Calculated properties

crystal; symmetry; case; functional; remark; result; measured
MnP-type PtGe; -; -; DFT (PBE); -; D(E) averaged from about 0.2 eV below to about 0.2 eV above EF 0.267 states/eV per atom; -
ordered W₀.₅Mo₀.₅O₃; P2₁; under uniaxial strain of -3% in the [010] direction; DFT (PBEsol); -; calculated band gap 1.35 eV; -
Pb₄Sn₃Se₇; R3̄m; ordering with R3̄m symmetry, 14% of pairs unlike; DFT (LDA); -; calculated band gap 0.00 eV; -
cubic NaTaO3; Pm-3m; -; GW (G₀W₀@PBE); -; calculated band gap 3.45 eV; NaTaO3 (perovskite): band gap 4.0 eV (undoped photocatalyst)
ordered Sn₀.₂₅Ge₀.₇₅O₂; Immm; -; MS2; -; hole conductivity effective mass (directional harmonic mean) 1.351 m_0; -
ordered Sn₀.₅Si₀.₅O₂; P2₁/c; under uniaxial strain of +1% in the [100] direction; rigid-ion Morse (force field); -; average volume per atom 10.1 Å^3/atom; -
Sn₂Mo₃Ge₅; I4̄m2; -; DFT (PBEsol); -; formation enthalpy 0.54 eV atom⁻¹; -
Ru2Cu3; R-3m; -; DFT (PBEsol); -; average volume per atom 12.5 Å^3/atom; -
InI; Cmcm; -; DFT (r2SCAN); -; average volume per atom 37.8 Å^3/atom; volume 37.35 Å³/atom (diffraction)
chalcopyrite CuGaSe₂; I4̄2d; external pressure of 1 GPa; hybrid DFT (HSE06); -; calculated smallest direct gap 1.215 eV; CuGaSe2 (chalcopyrite, I-42d) at ambient pressure: band gap 1.7 eV (298 K)
HfWCoSi2; I-4m2; -; DFT (PBEsol); -; "D(E) averaged from about 0.2 eV below to about 0.2 eV above EF 0.872 states/eV per atom; spin polarization ratio near the Fermi energy -36.33 %; highest spin magnetic moment among all atomic sites 0.726 μB"; -
ordered W₀.₅Mo₀.₅S₀.₅Se₁.₅; P3m1; biaxial ε∥ = -3%, (0001) plane; GFN1-xTB (tight binding); -; calculated smallest direct gap 1.358 eV; -
LuIn3; Pm-3m; -; DFT (PBE); doubtful; mean Fermi velocity ⟨vF⟩ 7.616 10⁵ m/s; -
Sb₂Se₂Te; R3m; -; PET-OMat-S+D3(BJ) (machine-learned potential); -; average volume per atom 28.1 Å^3/atom; volume 28.79 Å³/atom (diffraction)
ordered GaTe₀.₅Se₀.₅; P6̄m2; ordering with P6̄m2 symmetry, 5% of pairs unlike; DFT (LDA); doubtful: it includes the strain energy of another functional's geometry; relative energy taking the P6̄m2 atomic ordering with 30% unlike-species pairs as zero -0.079 meV per atom; -
WReSe₄; P2₁/m; -; rev-vdW-DF2; -; mean Se-site bond distance (CN = 3) 2.566 Å; -
Li2LuInO4; I-4m2; on the lattice of Li2ScInO4; HSEsol; -; calculated smallest direct gap 4.573 eV; -
CoZrH3; Cmcm; spins ferromagnetic; DFT (LDA); doubtful; magnetic moment 0.00 μ_B/atom; -
Mg3Zn5O8; Pm; -; rigid-ion Morse (force field); -; average volume per atom 12.3 Å^3/atom; -
Mn₂PtGa; Pmmm; under uniaxial strain of +1% in the [010] direction; DFT (PBEsol); -; "a-axis lattice constant 2.740 Å; unit-cell edge length b 3.793 Å; length of lattice vector c 5.229 Å; volumetric mass density 11.45 g cm⁻³; mean nearest-neighbor separation 2.611 Å; shortest Mn–X distance (X in the first shell) 2.608 Å"; -
Pt₃NiV₂Si₂; Pm; -; DFT (PBE); -; "volumetric mass density 11.77 g cm⁻³; mean nearest-neighbor separation 2.405 Å; a-axis lattice constant 4.933 Å; unit-cell edge length b 4.317 Å; length of lattice vector c 5.312 Å; angle β between the conventional lattice vectors a and c 90.26 degrees"; -
Sn₃Zn₂O₅; R3̄m; -; MACE-MPA-0 (machine-learned potential); -; minimum optical phonon frequency ω_min at the Γ point (imaginary modes negative) -168.5 cm-1; -
HgZnTe2; P3m1; -; SevenNet-0 (machine-learned potential); -; average volume per atom 33.0 Å^3/atom; -
MoSSe; -; isolated sheet, uniaxial ΔL/L0 = +0.75% along the in-plane direction orthogonal to a shortest lattice vector; DFT (PBEsol); -; "elastic strain energy 0.546 meV per atom; in-plane uniaxial stress (+ tensile, − compressive) 0.905 N/m"; -